Computed values

Q: What does MACE-MPA-0 (machine-learned potential) give for Rb2SrZn2Se4 [C2/m]?
A: The Hill-averaged shear modulus GH is 11.67 GPa, the Young's modulus (Voigt–Reuss–Hill average) is 29.57 GPa, the highest Gamma-point phonon wavenumber of the calculated cell is 202.5 cm^-1, the Voigt-Reuss-Hill Poisson ratio ν_VRH is 0.266, the longitudinal wave speed cL in a polycrystal is 2.939 km/s and the transverse sound velocity vt of the polycrystalline aggregate is 1.659 km/s.

Q: What does r²SCAN give for Ba2Ag2S2Se [C2/m, No. 12]?
A: The calculated direct band gap is 1.524 eV.

Q: What does PET-MAD-S 1.6 (machine-learned potential) give for As substituting for S (site 5 of 5) in Sn4S5SeTe2 [Pm] (1 in 10) (remark: doubtful: it includes the strain energy of another functional's geometry)?
A: The substitution energy E_sub is 1.14 eV.

Task: estimate the HISS result for a thin film exposing the (001) face of RbNaCdO2 (about 7 Å thick (on the ordered crystal's own axes)).
Answer: calculated bandgap 3.23 eV

Q: What does r²SCAN give for ordered Mg2.5Zn6.5Pt10Sn [C2/m, No. 12] (middle pair)?
A: The density of states N(E) averaged over approximately EF ± 0.4 eV is 0.213 states/eV per atom.

Task: estimate the HSE result for the (10-10) surface of HfZr2C3 [P-3m1] (8.5 Å film) (remark: doubtful: it includes the strain energy of another functional's geometry).
Answer: surface formation energy 4.10 J m-2

Q: What does DD-r²SCANH give for Li4Sr3Si2N6 [C2/m, No. 12]?
A: The calculated largest energy gap near the Fermi level is 3.972 eV and the calculated energy gap between occupied and unoccupied states is 3.972 eV.

Q: What does SOGGA give for the SrSbS2I (110) surface [P21/m, No. 11] (4.2 Å film) (remark: doubtful: it includes the strain energy of another functional's geometry)?
A: The surface formation energy is 0.18 J m-2.

Task: estimate the GGA-PBEsol result for S substituting for I (site 1 of 3) in CsBe2I5 [C2] (1 in 20).
Answer: calculated largest energy gap near the Fermi level 3.664 eV and calculated energy gap between occupied and unoccupied states 0.171 eV

Q: What does LDA give for the Ag3Cu2Al3 (11-20) surface [P3m1, No. 156] (5.7 Å film) (remark: doubtful)?
A: The density of states N(E) averaged over approximately EF ± 0.2 eV is 0.278 states/eV per atom.

Task: estimate the HSEsol result for the ordered Zr0.2Ti0.8Fe (110) surface [P4/mmm, No. 123] (8.4 Å film).
Answer: density of states N(E) averaged over approximately EF ± 0.2 eV 0.571 states/eV per atom

Task: estimate the CHGNet 0.3.0 (machine-learned potential) result for In2AlN3 [P-3m1, No. 164].
Answer: cell volume per atom 11.5 Å³/atom

Task: estimate the SOGGA result for the (10-10) surface of Sr6Pt2Au [P-31m] (12.9 Å film) (remark: doubtful).
Answer: density of states N(E) averaged over approximately EF ± 0.2 eV 0.524 states/eV per atom

Q: What does GGA-PBEsol give for Te on the Ti site in orthorhombic barium titanium oxide (1 in 6)?
A: The substitution energy E_sub is 7.23 eV.

Q: What does GW (G0W0 from r²SCAN) give for the (001) surface of alpha-cristobalite BeF2 [P41212] (8.3 Å film) (remark: doubtful)?
A: The calculated direct band gap is 12.52 eV.

Q: What does DD-RSH-CAM give for C substituting for O in Mg2SiO4 [Fd-3m] (1 in 32)?
A: The calculated largest energy gap near the Fermi level is 6.332 eV, the calculated energy gap between occupied and unoccupied states is 6.332 eV, the net magnetic moment of the simulation cell (spin only) is 2 μ_B and the highest spin magnetic moment among all atomic sites is 1.042 μ_B.
In the lab, undoped Mg2SiO4 (Pnma) shows an optical gap of 8.4 eV (optical absorption and reflectivity).

Q: What does r²SCAN give for the (11-20) surface of RbCdInCl6 [P312] (10.0 Å film)?
A: The EA is 3.92 eV.

Q: What does PET-OMAD-S+D3(BJ) (machine-learned potential) give for Li2CdSiS4 [I-4, No. 82]?
A: The softest optical mode frequency at q = 0 (negative if unstable) is 81.30 cm^-1.

Q: What does r²SCAN+D3(BJ)+SOC give for Bi on the Te site (next to 2 Cd and 2 Hg) in ordered Cd0.625Hg0.375Se0.75Te0.25 [P1, No. 1] (1 in 4) (remark: doubtful: it includes the strain energy of another functional's geometry)?
A: The substitution energy E_sub is 1.61 eV.

Q: What does GGA-PBEsol give for Au on the Cu site (site 2 of 2) in LaAgCu2F8 [C2, No. 5] (1 in 4) (remark: doubtful)?
A: The lattice parameter a is 8.054 Å, the b lattice parameter is 10.19 Å, the c is 5.688 Å and the average distance from the dopant site to its 4 nearest neighbors is 2.083 Å.

Q: What does vdW-DF3-opt1 give for Sc5NO5 [C2/m, No. 12]?
A: The density of states N(E) averaged over approximately EF ± 0.4 eV is 0.247 states/eV per atom.

Q: What does optB88-vdW give for Cr on the Pt site in PtTe [R-3m, No. 166] (1 in 14)?
A: The density of states N(E) averaged over approximately EF ± 0.4 eV is 0.504 states/eV per atom, the spin polarisation of the electronic states near the Fermi level is 1.99 %, the net magnetic moment of the simulation cell (spin only) is 2.749 μ_B and the highest spin magnetic moment among all atomic sites is 2.861 μ_B.

Q: What does r²SCAN give for Ba2Pt5Au5 [Pmmm, No. 47]?
A: The density of states N(E) averaged over approximately EF ± 0.4 eV is 0.428 states/eV per atom.

Task: estimate the optPBE-vdW result for Co3Sn4 [R-3m, No. 166] (remark: doubtful: it includes the strain energy of another functional's geometry).
Answer: formation energy per atom 0.03 eV atom⁻¹

Q: What does GGA-PBEsol give for Bi on the Ti site in H-phase Ti2AlN (1 in 16)?
A: The density of states N(E) averaged over approximately EF ± 0.4 eV is 0.458 states/eV per atom.

Task: estimate the r²SCAN result for the PtAg (110) surface [P4/nmm, No. 129] (5.9 Å film).
Answer: mean distance to the closest neighbouring atom 2.746 Å, distance between the top and bottom atomic planes of the slab 4.188 Å and closest atom–atom distance 2.672 Å

Task: estimate the r²SCAN result for Hf4TaNb2C7 [Cm, No. 8].
Answer: formation energy per atom -1.01 eV atom⁻¹

Task: estimate the N12 result for ordered AgGaTe0.5Se1.5 [Fmm2, No. 42].
Answer: ΔH_mix relative to AgGaTe2 (P-4m2) and AgGaSe2 (P-4m2) 8.212 meV per atom

Q: What does HSE give for ordered TiRhAs0.5P0.5 [P-4m2, No. 115]?
A: The compression modulus is 188 GPa.

Task: estimate the GGA-PBEsol result for a neutral Ti-site vacancy in TiTaCr4 [F-43m, No. 216] (24-atom cell, from the pure elements).
Answer: formation energy E_f 5.18 eV

Task: estimate the r²SCAN result for a neutral N-site vacancy (next to 3 Mo and 1 W) in ordered TaW1.5Mo0.5N3 [P3m1, No. 156] (48-atom cell).
Answer: average outward movement of the atoms coordinating the defect site -0.163 Å and maximum atomic displacement in the host lattice 0.194 Å

Q: What does SOGGA give for the ScHf2NiCu2Al3 (010) surface [Amm2, No. 38] (22.3 Å film) (remark: doubtful: it includes the strain energy of another functional's geometry)?
A: The surface formation energy is 2.40 J m-2.